With PBEsol, we obtain for Hg<sub>2</sub>SSe [Cm, no. 8] (remark: doubtful) a modulus of rigidity (Hill average) of 14.31 GPa, a VRH Young's modulus of 39.47 GPa, a VRH Poisson's ratio of 0.379, a v<sub>L</sub> (polycrystal) of 3.069 km s⁻¹, a v<sub>t</sub> (polycrystal) of 1.354 km s⁻¹ and an elastic Debye temperature θ<sub>D</sub> of 151.2 K.

Calculations on high quartz (O<sub>2</sub>Si) with BKS (force field) yield a modulus of rigidity (Hill average) of 23.90 GPa, a VRH Young's modulus of 68.53 GPa, an energy relative to the P3121 phase of 11.43 meV atom⁻¹, a VRH Poisson's ratio of 0.434, a v<sub>L</sub> (polycrystal) of 9.216 km s⁻¹ and a v<sub>t</sub> (polycrystal) of 3.150 km s⁻¹. Measurements on it find a shear modulus of 41.5 GPa (high quartz, high-temperature phase), a Young's modulus of 99.1 GPa (high quartz, high-temperature phase), a Poisson's ratio of 0.194 (beta quartz), a longitudinal speed of sound of 6.964 km/s (β-quartz, single crystal, 1000 K, Hill average from single-crystal constants, resonance) and a transverse speed of sound of 4.015 km/s (β-quartz, single crystal, 1000 K, Hill average from single-crystal constants, resonance).

With PBEsol, we obtain for GeSi<sub>7</sub> [P-4m2, no. 115] a modulus of rigidity (Hill average) of 59.95 GPa, a VRH Young's modulus of 147.4 GPa, a C<sub>11</sub> of 178.4 GPa, a C<sub>12</sub> of 33.95 GPa and a C<sub>13</sub> of 60.26 GPa.

Calculations on O<sub>8</sub>SiSn<sub>3</sub> [P2, no. 3] with rigid-ion Morse (force field) yield a modulus of rigidity (Hill average) of 99.26 GPa, a VRH Young's modulus of 258.1 GPa, a VRH Poisson's ratio of 0.300, a v<sub>L</sub> (polycrystal) of 7.321 km s⁻¹, a v<sub>t</sub> (polycrystal) of 3.913 km s⁻¹ and an elastic Debye temperature θ<sub>D</sub> of 586.3 K.

Calculations on rock-salt BrLi with MACE-MPA-0 (machine-learned potential) yield a modulus of rigidity (Hill average) of 15.99 GPa, a VRH Young's modulus of 39.84 GPa, a C<sub>11</sub> of 42.17 GPa, a C<sub>12</sub> of 18.05 GPa, a C<sub>44</sub> of 19.32 GPa and a VRH Poisson's ratio of 0.245. Experiment gives it a shear modulus of 15.06 GPa (rock salt, 295 K, Hill average of single-crystal elastic constants, ultrasonic pulse), a Young's modulus of 37.67 GPa (NaCl structure, polycrystal, 298 K, Voigt-Reuss-Hill average of single-crystal constants, from single-crystal elastic constants), a C11 of 39.2 GPa (NaCl type, single crystal, 300 K, adiabatic), a C12 of 18.8 GPa (single crystal, 298 K), a C44 of 19.1 GPa (rock salt, single crystal) and a Poisson's ratio of 0.256 (298 K, isotropic value quoted from compiled elastic data).

With EAM (force field), we obtain for Fe3AuNi8 [Pmmm] a modulus of rigidity (Hill average) of 57.48 GPa, a VRH Young's modulus of 152.8 GPa, a VRH Poisson's ratio of 0.330, a v<sub>L</sub> (polycrystal) of 4.759 km s⁻¹, a v<sub>t</sub> (polycrystal) of 2.400 km s⁻¹ and an elastic Debye temperature θ<sub>D</sub> of 354.3 K.

Calculations on HgSSeZn [R3m, no. 160] with PET-MAD-S 1.6 (machine-learned potential) yield a modulus of rigidity (Hill average) of 20.27 GPa, a VRH Young's modulus of 54.40 GPa, a C<sub>11</sub> of 86.05 GPa, a C<sub>12</sub> of 41.90 GPa, a C<sub>13</sub> of 39.33 GPa and a C<sub>33</sub> of 103.6 GPa.

With PET-OMat-S (machine-learned potential), we obtain for N<sub>7</sub>TiZr<sub>6</sub> [R-3m, no. 166] a modulus of rigidity (Hill average) of 133.3 GPa, a VRH Young's modulus of 337.4 GPa, a C<sub>11</sub> of 403.9 GPa, a C<sub>12</sub> of 142.5 GPa, a C<sub>13</sub> of 168.7 GPa and a C<sub>33</sub> of 387.6 GPa.